Within PET-OMAD-S (machine-learned potential), V2C in P-3m1 is found to have a shear modulus (Hill average) of 89.16 GPa, a Young's modulus (Hill average) of 235.4 GPa, an elastic constant C11 of 427.8 GPa, an elastic constant C12 of 115.3 GPa, an elastic constant C13 of 113.7 GPa and an elastic constant C33 of 422.1 GPa.

B2NAs in P-4m2 was studied in revTPSS, where its volume equals 9.5 Å³/atom.

RuRh2Al3 in P-3m1 was studied in DFT (PBEsol), where its density equals 8.202 g/cm³, its mean distance to the nearest neighbour equals 2.567 Å, its lattice constant a equals 4.200 Å, its lattice constant c equals 5.141 Å, its mean distance from Ru to its 8 nearest neighbours equals 2.567 Å and its mean distance from Rh to its 8 nearest neighbours equals 2.573 Å.

Within DFT (PBEsol), rock-salt scandium(III) nitride (at 4 gigapascals) is found to have a density of states within about 0.2 eV of the Fermi level of 0.031 states/eV per atom.

Experiment gives CoAl (Pm-3m) a resistivity of 14 μΩ cm (295 K). B2 cobalt monoaluminide was studied in DFT (PBEsol), where its phonon-limited resistivity at 300 K equals 3.8 μΩ cm.

Ge2STe in R3m was studied in DFT-LDA, where its hole mass (harmonic mean over directions) equals 0.225 m_e.

Within WC, GaInN2 in P-4m2 (remark: doubtful: the gap is so narrow that the bands may be inverted) is found to have a mean electron mass of 0.04 m_e.

In experiments on unstrained LiCl (rock-salt, Fm-3m), the band gap is 9.5 eV (approximate). Within TPSS, B1 lithium chloride (ε_biax = +3% in the (110) plane) is found to have a computed smallest direct gap of 6.270 eV.

magnesium monoxide (ε_biax = +2% in the (111) plane) was studied in DFT (PBE), where its energy relative to the unstrained cell equals 8.591 meV/atom and its mean in-plane stress, positive in tension equals 6.867 GPa.

In experiments on unstrained Li2Se (Fm-3m), the volume is 18.05 Å³/atom (diffraction). Within PET-OMat-S (machine-learned potential), antifluorite dilithium selenide (ε_biax = +2% in the (111) plane) is found to have a volume of 18.5 Å³/atom.

SnGe in F-43m was studied in PET-OMAD-S (machine-learned potential) (remark: without LO-TO splitting), where its top optical phonon equals 227 cm-1.

Experiment gives GeTe (R3m) a hole mass of 0.3 m_e (2e+20 carriers per cm³, density-of-states). alpha-GeTe in R3m (-1% biaxial strain in the (0001) plane) was studied in r2SCAN meta-GGA, where its hole mass (harmonic mean over directions) equals 0.186 m_e, its energy relative to the unstrained cell equals 1.665 meV/atom and its mean in-plane stress, positive in tension equals -0.934 GPa.